First-principles data

Cu2ScGaO4 (space group P-3m1) was studied in GW (G0W0 from PBE), where its computed band gap equals 2.0 eV. α-beryllium iodide (+1.6% uniaxial deformation along [001]) was studied in HSE06, where its computed band gap equals 4.8 eV. Within PBE+D3, AsIn3P2 (space group P3m1) (-1% (0001) biaxial strain) (remark: doubtful: the gap is so narrow that the bands may be crossed or inverted) is found to have a computed band gap of 0.1 eV. AgCdIrSn (space group P21) (-1.6% (100) biaxial strain) was studied in PBE, where its computed band gap equals 0.0 eV. O8Si3Sn (space group Pmmm) was studied in PBE0@PBE, where its computed band gap equals 5.8 eV. B2 rubidium chloride (+2% (111) biaxial strain) was studied in r²SCAN, where its computed band gap equals 5.3 eV. Experimentally, unstrained RbCl (NaCl type, Fm-3m) has a band gap of 8.2 eV. Within HSE06, BrCl3K4 (space group R-3m) is found to have a computed band gap of 5.9 eV. orthorhombic magnesium germanium nitride (+1% (001) biaxial strain) was studied in PBEsol, where its computed band gap equals 2.6 eV. In the lab, MgGeN2 (Pna21) shows a band gap of 4.28 eV (film, optical transmittance).